Measurements on ZnGd2BaO5 (Pnma) find a = 7.157, b = 12.494, c = 5.774 Å (orthorhombic green phase (BaY2CuO5 type), (Pbnm setting, x-ray powder Rietveld refinement, on the paper's own axes).
Task: estimate the HSE06+D3 result for ZnGd2BaO5 in #62.
Answer: lattice constant a 12.339 Å, lattice constant b 5.707 Å and lattice constant c 7.074 Å

Experiment gives GeTe (R3m) a formation enthalpy of -7.8 kcal/mol (298 K).
Task: estimate the r2SCAN+rVV10, corrected for spin-orbit coupling result for rock salt GeTe.
Answer: formation energy -0.01 eV per atom

Task: estimate the PBE+D3 result for InHf2C MAX phase.
Answer: volume 17.4 Å³ per atom

Experiment gives CdS (F-43m) a band gap of 2.4 eV (sphalerite).
Task: estimate the HSE06+D3 result for zinc blende CdS in #216.
Answer: theoretical least direct gap 2.20 eV